NaLaI4 in Pmc2_1 by LDA => volume 36.7 Å³/atom
Ba2ScNbO6 in P4/mmm, uniaxial strain ε = +1% along [110] by SevenNet-0 (machine-learned potential) => volume 14.6 Å³/atom
TaCrTiC in P-3m1, 15 GPa by PBEsol => volume 12.2 Å³/atom
Cu2ScN2I in I-4m2 by SevenNet-l3i5 (machine-learned potential) => volume 14.6 Å³/atom
24R-silicon carbide in R3m by LDA => volume 10.2 Å³/atom [experiment: volume = 10.37 Å³/atom (24-layer polytype, diffraction)]
ordered Cd0.5Hg0.5S in P3m1, uniaxial strain ε = -1% along [0001] by Stillinger-Weber (force field) => volume 24.9 Å³/atom
VPtSe4 in P2/m, 1 GPa by PBE+D3(BJ) => volume 19.7 Å³/atom
ordered GeS1.5Te0.5 in Ima2 by PBE => volume 21.8 Å³/atom
PbCdSeTe in R3m, 1.5 GPa by PBEsol => volume 26.7 Å³/atom
ordered GaP0.6As0.4 in R3m by PET-OMat-S (machine-learned potential) => volume 22.0 Å³/atom
PbGeSSe in Pm by LDA => volume 24.3 Å³/atom
LaMnFeGe2 in I-4m2 by PBE (remark: doubtful) => volume 18.1 Å³/atom
Hg5S2Se2Te in I-4m2 by r2SCAN => volume 29.3 Å³/atom
Cd2AsI in P-6m2 by PET-OMat-S (machine-learned potential) => volume 28.3 Å³/atom
Ga3AlN2P2 in Cmm2 by PBEsol => volume 15.2 Å³/atom
niobium nitride (NbN) in P6_3mc by PBE => volume 13.2 Å³/atom [experiment: NbN (Fm-3m): volume = 10.57 Å³/atom (diffraction)]
WC-type molybdenum phosphide, uniaxial strain ε = +0.8% along [0001] by PBE => volume 14.6 Å³/atom [experiment: unstrained MoP (P-6m2): volume = 14.35 Å³/atom (diffraction)]
RhMn3O6 in P2_1/c by PBE+U => volume 10.8 Å³/atom
Ga3As2Sb in P3m1, +1% isotropic strain within the (0001) plane by PBE => volume 26.2 Å³/atom
In2GaAs2Sb in Cm, +1.6% isotropic strain within the (100) plane by PBEsol => volume 28.9 Å³/atom
ZrSi5N8 in Pm by PBE => volume 11.7 Å³/atom
V4AlN3 in P6_3/mmc by PET-OMat-S (machine-learned potential) => volume 10.3 Å³/atom
PbSiCSn in P3m1 by PBEsol => volume 22.8 Å³/atom
ZrSiS in P4/nmm, +1% biaxial strain in the (001) plane by LDA => volume 16.4 Å³/atom [experiment: unstrained ZrSiS (P4/nmm): volume = 16.95 Å³/atom (diffraction)]
ordered CdSe0.5Te0.5 in P3m1, +1.6% isotropic strain within the (0001) plane by PBE+D3 => volume 32.7 Å³/atom
W4GaS8 in F-43m by PBE => volume 18.2 Å³/atom
NbZrCrN3 in I4mm by PBE => volume 10.9 Å³/atom
α-quartz SiO2 in P3221 by PW91 => volume 13.4 Å³/atom [experiment: volume = 12.56 Å³/atom (diffraction)]
ordered CdSe0.25Te0.75 in R3m, 4 GPa by PET-OMat-S+D3(BJ) (machine-learned potential) => volume 30.6 Å³/atom
CuIn in P4/mmm, optimized from a Cmmm geometry by PBEsol => volume 16.7 Å³/atom
AuCuSn8 in C222 by AM05 => volume 24.0 Å³/atom
PtAu4 in Immm by EAM (force field) => volume 16.6 Å³/atom